Within r²SCAN, TaNb3Co8 (P3m1) (spins ferromagnetic) (remark: doubtful: it includes the strain energy of another functional's geometry) is found to have a formation enthalpy of -0.06 eV per atom. Al₂YScAs₄ (I4/mmm, No. 139) was studied in r²SCAN, where its formation enthalpy equals -0.85 eV per atom. Within WC, Zr₂SrBaO₆ (P4/mmm, No. 123) (remark: doubtful: it includes the strain energy of another functional's geometry) is found to have a formation enthalpy of -3.37 eV per atom. Within r²SCAN, MoWO₆ (Cmm2, No. 35) (relaxed from Cmm2 form 2) (remark: doubtful: a label or description may not fit the structure that was computed) is found to have a formation enthalpy of -2.21 eV per atom. Within GGA-PBE, FeCr₉B₆ (I4/m, No. 87) is found to have a formation enthalpy of -0.41 eV per atom. Within GGA-PBE, Mg4CuO5 (I4/mmm) is found to have a formation enthalpy of -2.30 eV per atom. Within GGA-PBEsol, TaErC₂ (R-3m, No. 166) is found to have a formation enthalpy of -0.53 eV per atom. BiRbNa₂I₆ (Fm-3m, No. 225) was studied in GGA-PBEsol, where its formation enthalpy equals -0.93 eV per atom. Experimentally, HAlO2 (Pnma) has a formation enthalpy of -2004.1 kJ/mol for Al2O2(OH)2 (diaspore, 298 K). Within PBE+D3(BJ), diaspore (HAlO₂) (Pnma, No. 62) is found to have a formation enthalpy of -2.38 eV per atom. CuAg₂Sb (Pmm2, No. 25) was studied in SevenNet-l3i5 (machine-learned potential), where its formation enthalpy equals 0.08 eV per atom. Within SevenNet-l3i5+D3(BJ) (machine-learned potential), GaAl2B3N6 (Cm) is found to have a formation enthalpy of -0.87 eV per atom. As measured, Si3N4 (Fd-3m) has a formation enthalpy of -776 kJ/mol, or -1.149 eV/atom (powder, oxide melt drop solution calorimetry). Within LDA, spinel Si₃N₄ is found to have a formation enthalpy of -1.42 eV per atom.